Computed values

[r²SCAN] cotunnite HfO2 (Pnma), +3% biaxial strain in the (001) plane (remark: doubtful): hole mass (harmonic mean over directions) = 0.975 m_e, energy relative to the unstrained cell = 22.37 meV/atom
[DFT-LDA] Rb2O8IBr (I-4m2) (remark: doubtful): hole mass (harmonic mean over directions) = 2.377 m_e
[GGA-PBEsol] trigonal Cd1 Hg1 Mg1 Se3 (P3m1, No. 156), constrained to the MgHgCdS3 lattice: hole mass (harmonic mean over directions) = 0.193 m_e
[GGA-PBEsol] orthorhombic Mg2 N3 P1 (Cmc2_1, No. 36): hole mass (harmonic mean over directions) = 1.155 m_e
[r²SCAN] triclinic C5H4N2O3S2 (P-1, No. 2), -3.6% biaxial strain parallel to (001), zero out-of-plane strain: hole mass (harmonic mean over directions) = 1.670 m_e
[r2SCAN+rVV10] ZrS3 (P21/m), -0.75% uniaxial strain along [001]: hole mass (harmonic mean over directions) = 0.721 m_e; vs experiment: unstrained ZrS3 (P21/m): hole mass 0.87 m_e (along b, nano-ARPES)
[rVV10] C7H5Br2NO2 (P-1), +1% uniaxial strain along [010]: hole mass (harmonic mean over directions) = 2.815 m_e, energy relative to the unstrained cell = 0.123 meV/atom, uniaxial stress, positive in tension = 0.289 GPa
[TASK] triclinic Ga2 S1 Se3 Zn1 (P1, No. 1): hole mass (harmonic mean over directions) = 0.457 m_e
[r2SCAN+D3(BJ)] orthorhombic As2 B1 Ga2 P1 (Imm2, No. 44): hole mass (harmonic mean over directions) = 0.194 m_e
[DFT-LDA] trigonal Mg2 Sr1 Te3 (P-3m1, No. 164): hole mass (harmonic mean over directions) = 0.274 m_e
[DFT-LDA] N (Immm), at 6 GPa (remark: doubtful): hole mass (harmonic mean over directions) = 2.827 m_e
[vdW-DF-cx] trigonal Cs1 F6 Li1 Zr1 (P312, No. 149), (0001) plane strained biaxially by +1.5%: hole mass (harmonic mean over directions) = 2.815 m_e
[GGA-PBEsol] monoclinic Br4 Cs2 F2 Sn1 (C2/m, No. 12) (remark: doubtful): hole mass (harmonic mean over directions) = 1.170 m_e
[GGA-PBEsol] monoclinic Ag3 Fr4 Na1 S4 (C2/m, No. 12): hole mass (harmonic mean over directions) = 1.093 m_e
[HSE06+D3(BJ)] triclinic C23H6F10O2S2 (P-1, No. 2), at a pressure of 2 GPa (remark: doubtful): hole mass (harmonic mean over directions) = 2.041 m_e
[r²SCAN] BaSrNH (P63mc): hole mass (harmonic mean over directions) = 1.361 m_e, median energy of the optical transitions = 4.494 eV